Calculated properties

Formula	Space group	System	Method	Remark	Result	experiment
Ti₂Ru₄AgAl₃	P4mm	-	GGA-PBEsol	-	ρ(300 K) 21.6 μΩ cm	-
BaCuSn	P6₃/mmc	-	GGA-PBEsol	-	density of states N(E) averaged over approximately E_F ± 0.2 eV 0.845 states/eV per atom; isotropic shear modulus μ (Hill approximation) 17.41 GPa; Young's modulus E in the Hill approximation 46.29 GPa; stiffness matrix element C11 77.40 GPa; stiffness matrix element C12 51.49 GPa; stiffness matrix element C13 25.11 GPa	-
LiCdSb	P6₃mc	-	PET-OMat-S (machine-learned potential)	-	bulk modulus 27 GPa	-
Nb3B4	Immm	-	r2SCAN+rVV10+SOC	-	atomic volume 10.4 Å³ per atom	volume 10.97 Å³/atom (diffraction)
In₂B₄As₃Bi₃	P3m1	-	GGA-PBEsol	-	calculated band gap E_g 0.00 eV	-
Nb₄CN₃	P2/m	-	r²SCAN	-	density of states N(E) averaged over approximately E_F ± 0.2 eV 0.327 states/eV per atom	-
Zr₄Al₇B	P-6m2	-	GGA-PBEsol	-	density of states N(E) averaged over approximately E_F ± 0.4 eV 0.354 states/eV per atom; isotropic shear modulus μ (Hill approximation) 64.02 GPa; Young's modulus E in the Hill approximation 161.9 GPa; highest Gamma-point phonon wavenumber of the calculated cell 476.6 1/cm; Poisson's ratio ν_H in the Hill approximation 0.265; speed of sound (longitudinal, polycrystalline) 6.577 km s⁻¹	-
GaAl4PN4	P1	-	r2SCAN+D3(BJ)	doubtful: it includes the strain energy of another functional's geometry	mixing energy relative to GaAl₄P₅ and GaAl₄N₅ in the I-4 structure 149.2 meV atom⁻¹	-
CaY2S3O	Cm	-	r²SCAN	without LO-TO splitting	highest phonon wavenumber at q = 0 (without LO–TO splitting) 408 1/cm	-
MoPt	Amm2	-	OFR2	-	E_form -0.28 eV/atom	-
Au₂ZnGeS₄	I-42m	-	HSE	-	calculated E_g (direct) 0.701 eV; hole effective mass m_h* harmonically averaged over directions 0.253 m₀	-
InAl₅As₃Sb₃	P3m1	(11-20) biaxial strain, ε = -1.5%	HSE	-	calculated band gap E_g 1.04 eV	-
Sc₃Cu₂Zn	P4/mmm	under uniaxial strain of -0.5% in the [110] direction	MACE-MPA-0 (machine-learned potential)	-	lowest zone-centre optic mode frequency (negative when imaginary) 89.83 1/cm	-
chalcopyrite ZnSiSb₂	-	(100) biaxial strain, ε = +1%	DD-RSH-CAM	-	calculated E_g (direct) 1.124 eV	-
Cu₅Ge	R32	(0001) biaxial strain, ε = +0.8%	r2SCAN-L	-	density of states N(E) averaged over approximately E_F ± 0.2 eV 0.297 states/eV per atom; elastic strain energy 1.305 meV atom⁻¹; direction-averaged in-plane stress σ_ip (positive for tension) 1.798 GPa	-
Mg2Cd2HgSeTe4	Cm	-	PET-OMAD-S (machine-learned potential)	-	isotropic shear modulus μ (Hill approximation) 12.01 GPa; Young's modulus E in the Hill approximation 32.67 GPa; highest Gamma-point phonon wavenumber of the calculated cell 273.2 1/cm; mixing energy relative to Cd₄HgSeTe₄ and Mg₄HgSeTe₄ in the Imm2 structure 2.525 meV atom⁻¹; Poisson's ratio ν_H in the Hill approximation 0.361; speed of sound (longitudinal, polycrystalline) 3.190 km s⁻¹	-
MgY₃Si₂	P4/mmm	-	HSE	-	density of states N(E) averaged over approximately E_F ± 0.4 eV 0.638 states/eV per atom; highest Gamma-point phonon wavenumber of the calculated cell 237.4 1/cm	-
W3VSi2C6	P3m1	at 10 GPa	mBEEF	-	density of states N(E) averaged over approximately E_F ± 0.4 eV 0.451 states/eV per atom	-
MgAcGeBr	R-3m	-	HSE06+D3(BJ)	without LO-TO splitting	highest phonon wavenumber at q = 0 (without LO–TO splitting) 290 1/cm	-
V2Zn5Pt	C222	-	PET-OMat-S (machine-learned potential)	without LO-TO splitting	highest phonon wavenumber at q = 0 (without LO–TO splitting) 242 1/cm	-
Sr₂AlGa₃S₄Se₄	Pm	-	GGA-PBEsol	-	E_form -1.18 eV/atom	-
Sr₃SSe₂	P-3m1	-	GGA-PBEsol	-	Debye temperature derived from elastic moduli 286.4 K	-
HfSn₂Te₆	P-3m1	+2% biaxial (0001) strain at constant perpendicular cell length	r2SCAN+SOC	-	density of states N(E) averaged over approximately E_F ± 0.2 eV 0.224 states/eV per atom	-
NbAgNi₄	F-43m	-	HSEsol	-	lowest zone-centre optic mode frequency (negative when imaginary) 101.7 1/cm	-